First-principles data

AsB4PSb2 (Pmm2), at 6 GPa / rSCAN / volume: 14.6 Å³ per atom
InLaOSe2 (P4/nmm) / HSE06 / volume: 23.0 Å³ per atom
BBaO3Rb (C2/m) / r²SCAN+D3(BJ) / lowest optical phonon at the zone centre (negative if imaginary): -67.11 cm⁻¹ / mean electronic relative permittivity: 3.028 / long-wavelength refractive index (mean over directions): 1.740
Ag2Se4SiZn (Pc) / PBEsol (remark: doubtful) / hole mass (harmonic mean over directions): 0.275 m_e
As2Ga3Sb (P31m) / PBEsol / formation energy: -0.22 eV per atom
RbLiSnCl6 (P312), -1.6% biaxial strain in the (0001) plane / r²SCAN / lowest optical phonon at the zone centre (negative if imaginary): 50.53 cm⁻¹
AuO2Sc (R-3m) / PBEsol+U / elastic Debye temperature: 317.4 K
InAlS3 (R3m) / PET-OMat-S+D3(BJ) (machine-learned potential) / bulk modulus: 44 GPa
AlCuMg (Imma), at 10 GPa / r²SCAN / lowest optical phonon at the zone centre (negative if imaginary): 120.0 cm⁻¹
S5Sc2Sn2 (P-3m1) / r²SCAN+rVV10 / density: 3.963 g/cm³ / mean distance to the nearest neighbour: 2.677 Å / lattice constant a: 3.858 Å / lattice constant c: 15.85 Å / mean distance from the S site to its first shell of neighbours: 2.748 Å
ω-titanium, +2.4% [1-100] uniaxial strain / PBEsol (remark: without LO-TO splitting) / highest zone-center phonon: 222 cm⁻¹
Ge2PtS3Se3 (Cm) / rVV10 / formation energy: -0.29 eV per atom
infinite-layer CuO2Sr (P4/mmm) / PBEsol+DMFT / largest lasting moment of a d shell in the paramagnet: 0.169 μB / largest instantaneous moment of a d shell: 0.752 μB / mass enhancement of the quasiparticles: 1.629
Bi2CaO2S2 (Cm) / PBEsol / calculated band gap: 0.89 eV
lithium metaaluminate (I-42d) / OFR2 / volume: 10.0 Å³ per atom; vs experimental value: LiAlO2 (P41212): volume = 10.43 Å³/atom (345 K, diffraction)
indium(II) sulfide (R-3m) / r²SCAN+rVV10 / lowest optical phonon at the zone centre (negative if imaginary): 47.80 cm⁻¹ / mean lattice thermal conductivity at 300 K: 10.59 W/(m K) / lattice thermal conductivity across the c axis at 300 K: 14.82 W/(m K) / lattice thermal conductivity along the c axis at 300 K: 2.131 W/(m K) / mean lattice thermal conductivity at 300 K with a single isotope of each element: 10.68 W/(m K)